Crystal & Space group & Functional & Debye temperature (ΘD) [K] & expt. \\
\hline
BaMn2P2 & No. 139 & r2SCAN0 & 312 & Debye temperature 348 K (ThCr2Si2-type tetragonal, single crystal, calorimetric, low-temperature heat capacity) \\
wurtzite InN & P63mc & PBE0 & 400 & Debye temperature 660 K (wurtzite, calorimetric, calorimetry) \\